{"compound": "TiWO4 (titanium tungsten oxide)", "space_group": "#119", "system": "(100) surface, thickness t = 3.9 Å", "method": "DFT (r2SCAN)", "mean distance to the nearest neighbour [Å]": 1.843, "distance between the film's outermost nuclei [Å]": 2.879, "shortest distance between two atoms [Å]": 1.751}
{"compound": "cubic strontium difluoride", "space_group": "#225", "system": "(111) surface, thickness t = 10.0 Å", "method": "HSEsol", "calculated band gap [eV]": 8.30}
{"compound": "Ga2AlSb3 (gallium aluminum antimonide)", "space_group": "#44", "method": "DFT (PBEsol)", "lattice constant a [Å]": 4.338, "lattice constant b [Å]": 13.00, "lattice constant c [Å]": 6.116, "density [g/cm³]": 5.120, "mean distance to the nearest neighbour [Å]": 2.648, "shortest distance between two atoms [Å]": 2.646}
{"compound": "C54-titanium disilicide", "observed": "a = 4.8, b = 8.268, c = 8.552 Å (diffraction, on the paper's own axes), density 4.07 g/cm³", "method": "DFT (PBE)", "lattice constant a [Å]": 4.803, "lattice constant b [Å]": 8.263, "lattice constant c [Å]": 8.567, "density [g/cm³]": 4.064, "mean distance to the nearest neighbour [Å]": 2.542, "shortest distance between two atoms [Å]": 2.534}
{"compound": "ordered LiTa0.5Nb0.5O3", "space_group": "#5", "method": "BLYP", "volume [Å³/atom]": 13.1}
{"compound": "SiC7", "space_group": "#111", "system": "neutral V_C (site 2 of 3), -1% biaxial (001) strain, 32-atom supercell, C-rich conditions", "method": "MS2", "remark": "doubtful: it includes the strain energy of another functional's geometry", "formation energy [eV]": 3.27}
{"compound": "ordered AlSb0.5As0.5", "space_group": "#115", "method": "PBE0", "calculated band gap [eV]": 2.05}
{"compound": "TiWAlC", "space_group": "P-3m1", "method": "DFT (PBE)", "density of states within about 0.4 eV of the Fermi level [states/eV per atom]": 0.367}
{"compound": "FeCo2", "space_group": "P-3m1", "system": "(0001) surface, 18.5 Å film", "method": "DFT (PBEsol)", "density of states within about 0.2 eV of the Fermi level [states/eV per atom]": 1.191, "spin polarisation near the Fermi level [%]": -71.69, "largest spin moment on one atom [μB]": 2.533}
{"compound": "intermetallic GaHg", "space_group": "#198", "method": "DFT (PBE)", "volume [Å³/atom]": 23.3}
{"compound": "HfPt2S6 (hafnium platinum sulfide)", "space_group": "#12", "system": "freestanding sheet, 1L nanosheet", "method": "DFT (PBE)", "electron affinity [eV]": 4.82}
{"compound": "ordered Ba0.5Sr0.5F2", "space_group": "#129", "method": "DFT (PBEsol)", "formation energy [eV/atom]": -3.89}
{"compound": "In3AsSb2", "space_group": "#119", "system": "(100) surface, thickness t = 9.0 Å", "method": "DFT (r2SCAN)", "calculated band gap [eV]": 0.87}
{"compound": "Mo2N", "space_group": "R-3m", "system": "(10-11) surface, 12.3 Å film", "method": "DFT (PBEsol)", "surface energy [J/m2]": 2.60}
{"compound": "intermetallic W2PtCuAl8", "space_group": "#123", "system": "neutral V_W (next to 8 Al and 2 Pt), 24-atom supercell, elemental reference states", "method": "MACE-MPA-0 (machine-learned potential)", "formation energy [eV]": 0.85}
{"compound": "GeSi3O8", "space_group": "C2", "method": "DFT (PBEsol)", "calculated band gap [eV]": 4.76}
{"compound": "PbGe", "space_group": "P3m1", "system": "(11-20) surface, 7.8 Å film", "method": "DFT (PBEsol)", "density of states within about 0.2 eV of the Fermi level [states/eV per atom]": 0.432}
{"compound": "Cd6SnSb (cadmium tin antimonide)", "space_group": "#123", "system": "Pb_Cd (next to 8 Cd and 2 Sb), 16.7% Pb doping", "method": "DFT (PBEsol)", "density of states within about 0.4 eV of the Fermi level [states/eV per atom]": 0.416}
{"compound": "ordered Sn0.625Si0.375", "space_group": "#215", "method": "PET-OMat-S (machine-learned potential)", "volume [Å³/atom]": 30.0}
{"compound": "ordered Mg0.5Zn0.5O", "space_group": "#156", "system": "neutral V_Zn, (0001)-oriented, in-plane biaxial strain of +2%, supercell size 36 atoms", "method": "DFT (PBE)", "net spin moment of the cell [μB]": 2, "largest spin moment on one atom [μB]": 0.294}
{"compound": "TiNbAlC (titanium niobium aluminum carbide)", "space_group": "#187", "system": "(11-20) surface, thickness t = 6.2 Å", "method": "DFT (PBE)", "mean distance to the nearest neighbour [Å]": 2.232, "distance between the film's outermost nuclei [Å]": 4.568, "shortest distance between two atoms [Å]": 2.018}
{"compound": "In5P3As2", "space_group": "I-4m2", "system": "(100) surface, 4.3 Å film", "method": "DFT (PBE)", "electron affinity [eV]": 3.61}
{"compound": "MnCdV2O7 (manganese cadmium vanadium oxide)", "space_group": "#5", "method": "DFT (PBE)", "mean electron effective mass [m_e]": 1.99}
{"compound": "Sr3P4 (strontium phosphide)", "space_group": "#9", "system": "S_P (8-fold site), substituted fraction x = 1/16", "method": "DFT (PBEsol)", "remark": "doubtful", "substitution energy [eV]": -0.13}